Simulation summary

manganous oxide [P63/mmc] by r²SCAN => calculated bandgap 1.7 eV [measured: MnO (Fm-3m): band gap 3.7 eV]
rubidium germanium tribromide [R3m] by HSE06 => calculated bandgap 1.3 eV [measured: RbGeBr3 (perovskite): band gap 2.74 eV]
Pb2O(O2) [Pcc2] by HSE06 => calculated bandgap 2.4 eV
Al4IrLaSi2 [P4/mmm] by r²SCAN => calculated bandgap 0.0 eV
Rh3La4Ca3 [I-43d] by r²SCAN => calculated bandgap 0.0 eV
RbPCl6 [R-3m] by r²SCAN+rVV10 => calculated bandgap 1.8 eV
CoFeO5P [Pnma] by r²SCAN+U => calculated bandgap 2.3 eV
CrTiH4 [R-3m] by HSE06 => calculated bandgap 0.0 eV
Sr2BC2N2(CN) [Cm] by r²SCAN => calculated bandgap 1.6 eV
Mn2NaO4 [C2/m] by PBE => calculated bandgap 0.0 eV
Ba2CaB2O6 [C2/m] by HSE06 => calculated bandgap 6.4 eV
cinnabar-type mercury(II) telluride by r²SCAN+rVV10 => calculated bandgap 0.7 eV [measured: HgTe (F-43m): band gap 0 eV (a semimetal, at an unstated temperature)]
Sr2ZrGeO6 [I4/m] by HSE06 => calculated bandgap 6.0 eV
ordered K1.25Na0.75O [I-42m] by HSE06 => calculated bandgap 3.2 eV
manganese(I) chloride [P63/mmc] by r²SCAN+U => calculated bandgap 0.6 eV
MnReMo6 [I4/mmm] by r²SCAN => calculated bandgap 0.0 eV
zirconium(III) iodide [Cmcm] by r²SCAN+D4 => calculated bandgap 0.5 eV
RbNdBeO3 [P63/mmc] by r²SCAN (remark: 4f levels left out) => calculated bandgap 3.3 eV
Ir6TaHf [P4/mmm] by r²SCAN => calculated bandgap 0.0 eV
Au3Cs3P2 [Cmce] by HSE06 => calculated bandgap 1.8 eV
CsLuO2 [P3121] by r²SCAN => calculated bandgap 3.5 eV
diantimony trisulfide [Pnn2] by HSE06 => calculated bandgap 2.1 eV [measured: Sb2S3 (orthorhombic, Pnma): band gap 1.72 eV (298 K, direct)]
VIrO4 [Pnc2] by HSE06 => calculated bandgap 0.5 eV
Ga3Te2Se [C2/m] by HSE06 => calculated bandgap 1.8 eV [measured: Ga3Te2Se (alloy, C2/m): band gap 1.78 eV (nanostructure, room-temperature photoluminescence)]
SnCaSr [P-62m] by r²SCAN => calculated bandgap 0.2 eV
La4Zr3O12 [R3] by r²SCAN => calculated bandgap 4.1 eV
BiAgOS [Pcca] by HSE06 => calculated bandgap 2.0 eV [measured: BiAgOS (tetragonal ZrSiCuAs type, P4/nmm): band gap 1.5 eV (powder, diffuse reflectance UV-Vis)]
MoSrBa2O6 [P21/c] by r²SCANh => calculated bandgap 3.5 eV
nickel monohydride [F-43m] by PBE => calculated bandgap 0.0 eV
TiSr2O3F2 [P4/nmm] by HSE06 => calculated bandgap 4.0 eV [measured: band gap 3.36 eV (powder, 295 K, diffuse reflectance)]
Li2CdSi [P2/m] by r²SCAN => calculated bandgap 0.0 eV
TiBa4Po3O12 [R3] by HSE06 => calculated bandgap 2.6 eV